r2SCAN meta-GGA gives CsSnF3 (Pnma) a highest zone-centre vibrational wavenumber excluding the longitudinal-optical (LO) shift of 485 cm-1, a dominant Raman peak position (120–400 cm⁻¹ window) of 128 cm-1, a Raman efficiency of the most intense line between 120 and 400 cm⁻¹ of 24.9 10⁻⁹ per cm and steradian, a total Raman scattering efficiency in the 120–400 cm⁻¹ range (excluding LO modes) of 50.7 10⁻⁹ per cm and steradian and an integrated intensity of the strongest Raman peak between 120 and 400 cm⁻¹ relative to the whole spectrum of 11 %.
r2SCAN meta-GGA predicts that ScNbB4 (Pmmm) has a crystallographic density D_x of 5.30 g/cm³, an E_compound − E_competing phases of 10 meV per atom, a cohesive energy per atom of 6.82 eV per atom and a DOS(E_F) of 0.11 per eV per atom.
r2SCAN+rVV10 gives ErSI (R3̄m) (temperature: 300) a lattice thermal conductivity along the most conductive direction at 300 K (dispersion-corrected r2SCAN) of 2.6 W/(m·K), a direction-averaged phonon thermal conductivity of the isotopically pure crystal at 300 K from the Boltzmann transport equation with r2SCAN of 1.95 W/(m·K), a Γ_4ph/Γ_total of heat-carrying phonons at 300 K (r2SCAN, BTE) of 8 % and a r2SCAN BTE mean free path Λ_50 at 50% thermal conductivity accumulation at 300 K of 17.0 nm.
HSE06 hybrid DFT gives LiSbTeO₆ (P312) a computed energy gap of 4.06 eV.
r2SCAN+rVV10 with independent particles and r2SCAN+rVV10's gap, where absorption reaches 1 per μm predicts that Rb₂SBr₆ (Fm3̄m) (remark: by direct transitions alone, 0.39 eV above the indirect gap) has a photon energy at α = 1 × 10⁴ cm⁻¹ of 1.86 eV.
r2SCAN meta-GGA predicts that CuPN₂ (I4̄2d) has a volume per atom of 9.6 A^3/atom.
In experiments on LiZnN (F-43m), the volume is 9.67 Å³/atom (diffraction). r2SCAN meta-GGA predicts that Nowotny–Juza lithium zinc nitride has a volume per atom of 9.6 A^3/atom.
rev-vdW-DF2 predicts that bismuth sulfide bromide (BiSBr) (Pnma) has a magnetic moment per atom of 0.00 μB/atom.